Calculated properties

Task: estimate the optPBE-vdW result for SrNiGa6 (space group P4/mmm).
Answer: formation energy from the elements -0.38 eV atom⁻¹

Q: What does DFT-PBEsol give for Sr₃MoO₆ (space group P2₁/c) (at 4 GPa)?
A: The V/N is 14.0 Å^3/atom.

Q: What does DFT (r2SCAN) give for Ba₆SiGeO₂ (space group I4̄2m) (-3% uniaxial strain along [110])?
A: The V/N is 30.3 Å^3/atom.

Task: estimate the DFT (r2SCAN) result for TaNbCN (space group P2₁/m).
Answer: calculated electronic band gap 0.00 eV

Task: estimate the hybrid DFT (HSE06) result for InGaS₃ (space group P6₁) (-4.5% uniaxial strain along [0001]).
Answer: a 6.885 Å, c-axis length 17.32 Å, density ρ 3.934 g/cm3, ⟨d_NN⟩ 2.315 Å, shortest center-to-vertex distance in the Ga coordination polyhedron 2.256 Å and longest center-to-vertex distance in the Ga coordination polyhedron 2.295 Å
As measured, unstrained InGaS3 (hexagonal, P65) has a = 6.6, c = 17.9 Å (single crystal, 100 K, single-crystal X-ray diffraction).

Q: What does WC give for CsCl-type IrGa (space group Pm-3m) (remark: doubtful: it includes the strain energy of another functional's geometry)?
A: The total-energy difference E − E_Pnma is -106.3 meV per atom.

Task: estimate the SOGGA11 result for Ca₂NdRuO₆ (space group Fm3̄m) (remark: doubtful).
Answer: density of electronic states g(E) within roughly 0.2 eV on either side of the Fermi level 0.815 states/eV per atom, spin polarization near the Fermi level 48.32 % and largest local magnetic moment (spin contribution) 2.074 μB

Q: What does DFT (LDA) give for MnAgCuAl (space group F-43m)?
A: The orbital magnetic moment of the most magnetic element is 0.009 μB.

Q: What does r2SCAN+rVV10 give for K₂FeSe₂ (space group Ibam)?
A: The net magnetization is 0.80 Bohr magnetons per atom.

Task: estimate the DFT-PBEsol result for MnCoNi₆ (space group Pmm2) (+0.75% uniaxial strain along [001]).
Answer: calculated electronic band gap 0.00 eV

Task: estimate the r2SCAN+D3(BJ) result for Sn₃S₄Te₂ (space group P3m1).
Answer: formation energy from the elements -0.35 eV atom⁻¹

Q: What does SevenNet-l3i5 (machine-learned potential) give for ZrCrSb (space group Pnma) (+0.8% uniaxial strain along [010])?
A: The E(ε) − E(0) is 0.134 meV per atom and the σ (uniaxial, tension positive) is 0.284 GPa.